First-principles data

Q: What does DFT-PBE give for LiPd2Cu in Fm-3m (on the lattice of LiPd2Ge)?
A: The avg. Fermi velocity v_F is 2.782 10⁵ m/s.

Q: What does PBE+D3(BJ) give for PbSnPAs in R3m, no. 160 (on the lattice of PbSnPSb)?
A: The calculated band gap is 0.15 eV.

Q: What does DFT-PBEsol give for the Ag-Au-Pb compound Ag3Au3Pb2 in R3m, no. 160?
A: The density of states within about 0.2 eV of the Fermi energy is 0.272 states/eV per atom.

Q: What does HSE06@PBE give for In3AlO6 in R3 (-1.2% biaxial strain in the (0001) plane)?
A: The calculated minimum direct band gap is 3.539 eV.

Task: estimate the DFT-PBEsol result for Na2TaNbO6 in C2.
Answer: atomic volume 13.5 A^3/atom

Task: estimate the DFT-PBE result for In5N2Sb3 in I-4m2, no. 119 (+1.6% biaxial strain in the (001) plane).
Answer: strain perpendicular to the (001) plane -2.367 %

Task: estimate the DFT-PBEsol result for a sheet of W2MoS5Se (+1% uniaxial strain along a shortest lattice vector, other dimensions held).
Answer: calculated band gap 1.70 eV

Q: What does SevenNet-l3i5 (machine-learned potential) give for the Sc-Nb-Mo-Fe compound ScNbMo2Fe2 in Imm2, no. 44 (-1% uniaxial strain along [010])?
A: The atomic volume is 15.5 A^3/atom.

Q: What does DFT-PBE give for titanium arsenide (TiAs) in P63/mmc, no. 194?
A: The density of states within about 0.2 eV of the Fermi energy is 0.469 states/eV per atom.

Q: What does rSCAN give for the Li-Zn compound LiZn3 in P63/mmc, no. 194?
A: The density of states within about 0.2 eV of the Fermi energy is 0.232 states/eV per atom.

Q: What does DFT-PBE give for the Nb-Al-Ni compound Nb2AlNi in Pmm2, no. 25 (at 8 GPa)?
A: The atomic volume is 14.9 A^3/atom.

Q: What does PET-OMAD-S+D3(BJ) (machine-learned potential) give for tin nitride (Sn3N4) in I-43d, no. 220?
A: The formation energy per atom is 0.10 eV/atom.

Task: estimate the SevenNet-l3i5 (machine-learned potential) result for Al2CS in R-3m (-1% uniaxial strain along [1-100]).
Answer: strain energy E_s 0.806 meV per atom and uniaxial normal stress (compression negative) -2.091 GPa

Q: What does r2SCAN+rVV10 give for Cu2InAlO4 in P-3m1?
A: The atomic volume is 11.6 A^3/atom.

Experimentally, YTaO4 (M' monoclinic, P2/c) has a formation enthalpy of -2067 kJ/mol (powder, 298 K, oxide melt solution calorimetry with literature oxide enthalpies).
Task: estimate the DFT-r2SCAN result for yttrium tantalum oxide (YTaO4) in Pmn21, no. 31.
Answer: formation energy per atom -3.35 eV/atom

Experimentally, unstrained Na2Se (Fm-3m) has a volume of 26.31 Å³/atom (diffraction).
Q: What does DFT-PBEsol give for antifluorite Na2Se (+1% biaxial strain in the (110) plane)?
A: The atomic volume is 26.1 A^3/atom.

Q: What does DFT-PBE give for Sn3V2S2Se8 in P3m1, no. 156?
A: The density of states within about 0.4 eV of the Fermi energy is 0.414 states/eV per atom, the spin polarisation in the vicinity of the Fermi level is 70.68 % and the max. atomic spin moment m_s is 1.695 μB.

Q: What does DFT-PBE give for titanium tantalum niobium carbide (TiTaNbC3) in P-3m1, no. 164 (P-3m1 order with 0% unlike pairs)?
A: The density of states within about 0.4 eV of the Fermi energy is 0.305 states/eV per atom.

Task: estimate the DFT-PBE result for hafnium molybdenum nitride (HfMoN2) in P-6m2, no. 187.
Answer: density of states within about 0.2 eV of the Fermi energy 0.446 states/eV per atom and avg. Fermi velocity v_F 4.749 10⁵ m/s

Q: What does DFT (LDA) give for B2CS in R3m, no. 160 (at 4.5 GPa)?
A: The hole conductivity effective mass (directional harmonic mean) is 0.385 m0.

Q: What does revTPSS give for a 2D sheet of Ge2SSe?
A: The conduction band minimum below the vacuum level is 3.36 eV.

Q: What does DFT (LDA) give for strontium scandium niobium oxide (Sr4ScNbO8) in C2/m, no. 12 (+0.5% uniaxial strain along [010])?
A: The calculated band gap is 2.25 eV.

Q: What does LAK give for lanthanum aluminum scandium oxide (LaAl2ScO6) in P3m1, no. 156?
A: The electron band mass is 0.48 m0.

Q: What does DFT-PBE give for scandium indium nitride (ScInN2) in P3m1, no. 156?
A: The electron band mass is 0.54 m0.

Q: What does DFT-HSE06 give for SiGe in Pm, no. 6?
A: The calculated minimum direct band gap is 0.996 eV.

Q: What does DFT-PBE give for barium scandium tantalum oxide (Ba2ScTaO6) in P4/mmm, no. 123 (+0.5% biaxial strain in the (110) plane)?
A: The minimum optical phonon frequency ω_min at the Γ point (imaginary modes negative) is -124.1 cm-1.

Task: estimate the DFT (LDA) result for the Ru-Rh-Co compound Ru2RhCo in P2/m, no. 10.
Answer: atomic volume 12.4 A^3/atom

Task: estimate the rSCAN result for half-Heusler HfPtGe (remark: without LO-TO splitting).
Answer: highest Γ-point phonon frequency 182 cm-1

Q: What does DFT-PBE give for CsRbFCl in P4mm, no. 99 (remark: without LO-TO splitting)?
A: The highest Γ-point phonon frequency is 172 cm-1.

Task: estimate the DFT (LDA) result for hafnium cobalt silicide (HfCoSi) in F-43m, no. 216 (-2.25% biaxial strain in the (110) plane, other dimensions held).
Answer: net magnetic moment μ 0.14 Bohr magnetons per atom

Task: estimate the rigid-ion Morse (force field) result for magnesium zinc oxide (Mg3ZnO4) in P4/mmm, no. 123 (-2.4% uniaxial strain along [001]).
Answer: atomic volume 9.3 A^3/atom

Task: estimate the DFT (LDA) result for CuAu-ordered InGaSb2.
Answer: minimum optical phonon frequency ω_min at the Γ point (imaginary modes negative) 41.24 cm-1